DFT results

ordered Sn0.25Si0.75O2 (C2/m) (+1% biaxial strain in the (100) plane) was studied in r2SCAN, where its volume equals 8.9 Å³ per atom.
Within PBE+D3(BJ), InGaSeTe (P-6m2) (at 1 GPa) is found to have a volume of 28.6 Å³ per atom.
Ba2FeNbO6 (P4/mmm) (+3% biaxial strain in the (001) plane) was studied in PBE, where its volume equals 14.2 Å³ per atom.
Within PBE, MgCu2 (I4/mmm) is found to have a volume of 14.4 Å³ per atom. Measurements on MgCu2 (Fd-3m) find a volume of 14.42 Å³/atom (diffraction).
Within rigid-ion Morse (force field), TiSi2O6 (C2) is found to have a volume of 14.4 Å³ per atom.
BaSrTi2O6 (R3m) (+2% biaxial strain in the (0001) plane) was studied in r2SCAN+D3(BJ)-ATM, where its volume equals 12.8 Å³ per atom.
Pb2Si3C3Sn2 (R3m) was studied in r2SCAN, where its volume equals 20.1 Å³ per atom.
ScAgO3 (P63cm) was studied in LDA, where its volume equals 11.9 Å³ per atom.
Pb2ZrRuO6 (Pmm2) was studied in SevenNet-l3i5 (machine-learned potential), where its volume equals 14.2 Å³ per atom.
CuBiSCl2 (Cmcm) (-1% uniaxial strain along [010]) was studied in PBE, where its volume equals 22.6 Å³ per atom. Experiment gives unstrained CuBiSCl2 (Cmcm) a volume of 21.81 Å³/atom (diffraction).
ZrHfMn (Imma) was studied in SevenNet-0 (machine-learned potential), where its volume equals 18.5 Å³ per atom.
Within PET-MAD-S 1.6 (machine-learned potential), Ga2In3AlN6 (Amm2) is found to have a volume of 10.9 Å³ per atom.
Cd6SnSe7 (I4/mmm) was studied in PBE, where its volume equals 24.2 Å³ per atom.
orthorhombic TiNiSi (-1% biaxial strain in the (010) plane) was studied in SevenNet-l3i5 (machine-learned potential), where its volume equals 13.1 Å³ per atom. When unstrained TiNiSi (Pnma) is measured, the volume is 13.19 Å³/atom (diffraction).
TiTa3Co8 (P3m1) (+1.5% uniaxial strain along [0001]) was studied in PBEsol, where its volume equals 12.2 Å³ per atom.
Within PET-OMat-S (machine-learned potential), In2CoNiBi2 (R3m) (+0.75% uniaxial strain along [0001]) is found to have a volume of 22.1 Å³ per atom.
Within EAM (force field), W3Mo (P2/m) (-1.5% uniaxial strain along [100]) is found to have a volume of 15.8 Å³ per atom.
Within PBEsol, AgCuS (Cmcm) (+1.2% uniaxial strain along [100]) is found to have a volume of 17.6 Å³ per atom. Experimentally, unstrained AgCuS (Cmcm) has a volume of 18.00 Å³/atom (diffraction).
Within PET-OMAD-S (machine-learned potential), TlAsI4 (Cmmm) is found to have a volume of 41.1 Å³ per atom.
Pd6Ge2Si (P-6) (+1% biaxial strain in the (0001) plane) was studied in MACE-MPA-0 (machine-learned potential), where its volume equals 15.2 Å³ per atom.
ordered In0.5Al0.5N (P3m1) (at 3 GPa) was studied in PBE, where its volume equals 13.0 Å³ per atom.
Ru2CoPdSi8 (R3m) was studied in PET-OMat-S (machine-learned potential), where its volume equals 14.8 Å³ per atom.
Within PBE, CoNiO2 (P2/m) (+2.4% biaxial strain in the (100) plane) is found to have a volume of 9.6 Å³ per atom.
Within PBE, RbLuAg8Sb4 (C2/m) is found to have a volume of 23.4 Å³ per atom.
Within PET-OMat-S (machine-learned potential), YSc4N5 (C2/m) (-1% biaxial strain in the (001) plane) is found to have a volume of 12.0 Å³ per atom.
LaYRu4As4 (C2/m) was studied in PBE, where its volume equals 18.4 Å³ per atom.
ordered Si0.5Sn0.5 (Pmma) was studied in LDA, where its volume equals 25.6 Å³ per atom.
CsN3 (P4/mmm) was studied in PBEsol, where its volume equals 22.0 Å³ per atom.
Within PET-OMAD-S (machine-learned potential), Li3Zr2Ir3B (R3m) (-2.25% uniaxial strain along [0001]) is found to have a volume of 13.6 Å³ per atom.
Within PET-OMat-S (machine-learned potential), wurtzite AlAs is found to have a volume of 23.6 Å³ per atom. Measurements on AlAs (F-43m) find a volume of 22.67 Å³/atom (diffraction).
Within PET-OMat-S (machine-learned potential), ordered Sn0.75Ge0.25Te (R3m) is found to have a volume of 32.5 Å³ per atom.
Within PBEsol, InAl3C3 (P-6m2) (-0.75% uniaxial strain along [1-100]) is found to have a volume of 13.5 Å³ per atom.